ScCoAl₅ in P4/mmm by r²SCAN-L => DOS within ~0.2 eV of EF 0.316 states/eV per atom
KTlSr₂Br₆ in R3 by PET-MAD-S 1.6 (machine-learned potential) => enthalpy of formation -2.16 eV atom⁻¹
CaIrSn in P4/nmm, (001) in-plane biaxial strain of +3% by HSE06 hybrid DFT (remark: without LO-TO splitting) => maximum zone-center phonon frequency (no LO-TO splitting) 211 cm^-1
Pb₄Be₂S₃Se₃ in C2/m by HSE06 hybrid DFT => calculated minimum vertical band gap 1.565 eV, orientationally averaged effective hole mass (harmonic average) 0.379 m0
La2O3 in R-3c by r2SCAN meta-GGA (remark: without LO-TO splitting) => maximum zone-center phonon frequency (no LO-TO splitting) 514 cm^-1; vs experiment: La2O3 (P-3m1): highest zone-centre phonon 408 cm⁻¹ (single crystal, Raman spectroscopy)
2H-SiC in P63mc, +3.6% shear strain between [11-20] and [1-100] by GFN1-xTB (tight binding) => E(ε) − E(0) 6.282 meV atom⁻¹, tangential stress 4.937 GPa
Al₆P₂As₃Sb in P-4m2 by GFN1-xTB (tight binding) => lowest optical phonon frequency at Γ (imaginary shown as negative) -35.92 cm^-1
Ti8Mo2NiPt in I4/mmm, +0.75% biaxial strain in the (100) plane by PET-OMAD-S (machine-learned potential) => volume per atom 15.3 Å³ per atom
LaScNi₂Sn₂ in P-3m1 by HSE06 hybrid DFT => volume per atom 20.9 Å³ per atom
MgHgGe₂As₄ in I-4 by DFT (PBEsol) => arithmetic mean of the Voigt and Reuss shear moduli 25.93 GPa, isotropic Young's modulus in the Voigt–Reuss–Hill (VRH) scheme 67.77 GPa, single-crystal elastic constant C11 84.34 GPa, single-crystal elastic constant C12 47.60 GPa, single-crystal elastic constant C13 47.15 GPa, single-crystal elastic constant C33 74.80 GPa
AuCu₂Ag in Pmmm by DFT (PBEsol) => enthalpy of formation 0.01 eV atom⁻¹
Ti₂GeC in R-3m by LDA (VWN) => DOS within ~0.2 eV of EF 0.557 states/eV per atom, Fermi velocity averaged over the Fermi surface 3.664 10⁵ m/s
Ti₂SiC in R3m by r2SCAN meta-GGA => lowest optical phonon frequency at Γ (imaginary shown as negative) 189.6 cm^-1
Heusler MnCo₂Si, (001) in-plane biaxial strain of -0.5% by r2SCAN meta-GGA => lowest optical phonon frequency at Γ (imaginary shown as negative) 271.6 cm^-1
CaSiN2 in I-42d by HSE06+BSE => binding energy of the first direct exciton 0.629 eV, spectral position of the lowest-energy bright exciton 4.947 eV, n(589 nm) with excitonic effects 2.247
Rb₂LiIrO₆ in Fm-3m by HSE06 hybrid DFT => volume per atom 14.1 Å³ per atom
BaTeSe₂ in P4mm by r2SCAN meta-GGA => DOS within ~0.4 eV of EF 0.185 states/eV per atom
SrO in P42/mnm by r²SCAN+SOC => volume per atom 22.6 Å³ per atom; vs experiment: SrO (Fm-3m): volume 14.99 Å³/atom (diffraction)
A15 Cr₃Ge, under biaxial strain of -4.5% in the (111) plane, other dimensions fixed by HSE06 hybrid DFT => DOS within ~0.2 eV of EF 0.497 states/eV per atom, E(ε) − E(0) 103.7 meV atom⁻¹, ⟨σ∥⟩ (tension positive) -35.78 GPa
K₂CaCd₂Te₄ in C2/m by DFT (PBEsol) (remark: doubtful) => static dielectric constant ε0 12.4
NaBeSb in P4/nmm by r²SCANh => calculated energy gap 1.13 eV
GaAl₃AsSb₃ in R3m, -3% strain applied along the [1-100] axis by PET-OMat-S+D3(BJ) (machine-learned potential) => volume per atom 27.0 Å³ per atom
BaCaBiPO₆ in R3 by HSE06 hybrid DFT => volume per atom 12.9 Å³ per atom
Ag2SiS3 in Cc by DFT (PBEsol) => bulk modulus 64 GPa
ordered MoGe₀.₅Si₁.₅ in P4/mmm by HSE06 hybrid DFT => enthalpy of formation -0.44 eV atom⁻¹
Sc₂AlN₃ in I4/mmm, pressurized to 4.5 GPa by HSE06 hybrid DFT (remark: without LO-TO splitting) => maximum zone-center phonon frequency (no LO-TO splitting) 763 cm^-1
K₃VS₂Se₂ in Cmm2 by r2SCAN meta-GGA => enthalpy of formation -1.23 eV atom⁻¹
ordered Ga₀.₇₅Al₀.₂₅N in R3m, +0.8% strain applied along the [11-20] axis by HSE06 hybrid DFT => volume per atom 11.2 Å³ per atom
Sb₄S₄I₃Cl in Cm, using the Sb₄Se₄I₃Cl cell parameters by PBEsol+D3(BJ) => calculated energy gap 1.04 eV
Co₂ZnGe₂ in P-3m1 by HSEsol => DOS within ~0.2 eV of EF 0.380 states/eV per atom
Cu3ScS4 in Cmmm by r2SCAN meta-GGA => DOS within ~0.2 eV of EF 0.577 states/eV per atom
BaCo₂O₆ in P-31m by PET-OMat-S (machine-learned potential) => single-crystal elastic constant C44 34.55 GPa, Γ-point frequency of the computational cell's topmost phonon branch 609.8 cm^-1, Poisson's ratio (Hill) 0.349, longitudinal wave velocity of the polycrystalline aggregate 5.131 km s⁻¹, aggregate shear-wave velocity VS 2.471 km s⁻¹, Debye temperature derived from elastic moduli 346.9 K